Q: What does PBEsol give for TaNbW2Mo2 intermetallic (Amm2) (-1.6% biaxial strain in the (100) plane)?
A: The DOS near E_F (about ±0.2 eV) is 0.471 states/eV per atom, the strain energy is 13.37 meV atom⁻¹ and the average in-plane stress (tensile positive) is -8.286 GPa.

Q: What does RPBE+D3 give for InGaSbAs (P3m1)?
A: The DOS near E_F (about ±0.2 eV) is 0.089 states/eV per atom.

Task: estimate the LDA (VWN) result for Zr3O (P6322) (+1.5% biaxial strain in the (10-10) plane) (remark: doubtful: the average over energy may be far from the value at the Fermi level itself, and can even change the other way).
Answer: DOS near E_F (about ±0.2 eV) 0.750 states/eV per atom

Task: estimate the PBE+D3(BJ) result for vanadium tin sulfide (VSn2S6) (P-3m1) (-3% uniaxial strain along [11-20]).
Answer: DOS near E_F (about ±0.2 eV) 0.235 states/eV per atom, spin polarization near the Fermi level 88.65 %, maximum site-projected spin moment 1.137 μ_B, strain energy 7.069 meV atom⁻¹ and uniaxial stress σ (positive in tension) -3.820 GPa

Q: What does PBE+D3(BJ) give for SnSTe (R3m) (on the lattice of ReSTe)?
A: The DOS near E_F (about ±0.2 eV) is 0.481 states/eV per atom and the average v_F is 8.635 10⁵ m/s.

Q: What does LDA give for silver cobaltite (P4/mmm) (at 16 GPa) (remark: not the ground state)?
A: The DOS near E_F (about ±0.2 eV) is 1.210 states/eV per atom, the average v_F is 2.014 10⁵ m/s, the spin polarization near the Fermi level is -76.50 % and the maximum site-projected spin moment is 2.614 μ_B.

Task: estimate the LDA result for Pb2TiTaO6 (P4/mmm) (+1.6% uniaxial strain along [110], other dimensions held).
Answer: DOS near E_F (about ±0.2 eV) 0.277 states/eV per atom, strain energy 2.894 meV atom⁻¹ and uniaxial stress σ (positive in tension) 4.627 GPa

Q: What does r2SCAN give for vanadium aluminium carbide MAX phase (-1% biaxial strain in the (0001) plane)?
A: The DOS near E_F (about ±0.2 eV) is 0.521 states/eV per atom, the strain energy is 2.796 meV atom⁻¹ and the average in-plane stress (tensile positive) is -3.899 GPa.

Task: estimate the LDA result for rock salt scandium monophosphide.
Answer: DOS near E_F (about ±0.2 eV) 0.134 states/eV per atom

Q: What does PBEsol give for Ni3Si5Bi (P3m1)?
A: The DOS near E_F (about ±0.2 eV) is 0.258 states/eV per atom.

Q: What does r2SCAN give for fcc elemental rhodium (at 5 GPa)?
A: The DOS near E_F (about ±0.2 eV) is 1.242 states/eV per atom and the average v_F is 6.399 10⁵ m/s.

Task: estimate the r2SCAN result for L12-ordered Fe3Pt.
Answer: DOS near E_F (about ±0.2 eV) 0.960 states/eV per atom, average v_F 3.065 10⁵ m/s, spin polarization near the Fermi level -79.42 %, elastic tensor component C11 141.5 GPa, elastic tensor component C12 211.9 GPa and elastic tensor component C44 -55.79 GPa

Task: estimate the LDA result for C15 CaAl2.
Answer: DOS near E_F (about ±0.2 eV) 0.447 states/eV per atom, VRH shear modulus G 46.11 GPa, Hill-averaged Young's modulus 110.0 GPa, elastic tensor component C11 120.6 GPa, elastic tensor component C12 29.24 GPa and elastic tensor component C44 46.42 GPa
Experimentally, it has a Young's modulus of 85.5 GPa (nanoindentation) and a C11 of 97 GPa.

Task: estimate the PBEsol result for Co2HfSi2 (I4/mmm) (at 4 GPa).
Answer: DOS near E_F (about ±0.2 eV) 0.486 states/eV per atom

Task: estimate the PBE result for chromium molybdenum nitride (CrMoN2) (P-3m1) (+1.2% biaxial strain in the (0001) plane) (remark: doubtful).
Answer: DOS near E_F (about ±0.2 eV) 0.709 states/eV per atom, average v_F 4.158 10⁵ m/s, strain energy 5.187 meV atom⁻¹ and average in-plane stress (tensile positive) 7.446 GPa

Task: estimate the TPSS result for FeB-type TiSi (Pnma).
Answer: DOS near E_F (about ±0.2 eV) 0.296 states/eV per atom

Q: What does r2SCAN give for a nanosheet of tantalum molybdenum sulfide (TaMoS4) (+4.5% biaxial strain in its plane)?
A: The DOS near E_F (about ±0.2 eV) is 0.348 states/eV per atom.

Task: estimate the PBE result for lithium tin oxide (LiSn3O4) (Cmmm) (at 20 GPa).
Answer: DOS near E_F (about ±0.2 eV) 0.258 states/eV per atom

Task: estimate the optB86b-vdW result for ScPb2PS6 (Fm-3m) (at 2 GPa).
Answer: DOS near E_F (about ±0.2 eV) 0.449 states/eV per atom

Task: estimate the PBEsol result for lead germanide (PbGe3) (P-4m2).
Answer: DOS near E_F (about ±0.2 eV) 0.123 states/eV per atom, VRH shear modulus G 26.40 GPa, Hill-averaged Young's modulus 67.56 GPa, elastic tensor component C11 88.37 GPa, elastic tensor component C12 27.49 GPa and elastic tensor component C13 37.89 GPa

Task: estimate the AM05 result for hafnium titanium vanadium nitride (HfTiVN3) (P3m1).
Answer: DOS near E_F (about ±0.2 eV) 0.474 states/eV per atom

Task: estimate the PBEsol result for barium nickel molybdenum selenide (Ba2NiMoSe6) (Fm-3m) (at 6 GPa).
Answer: DOS near E_F (about ±0.2 eV) 0.802 states/eV per atom

Task: estimate the vdW-DF-cx result for CdI2-type platinum(IV) selenide.
Answer: DOS near E_F (about ±0.2 eV) 0.246 states/eV per atom

Q: What does WC give for Ta2VTiSi4 (Pmm2) (+2.25% shear strain between [010] and [001])?
A: The DOS near E_F (about ±0.2 eV) is 0.473 states/eV per atom.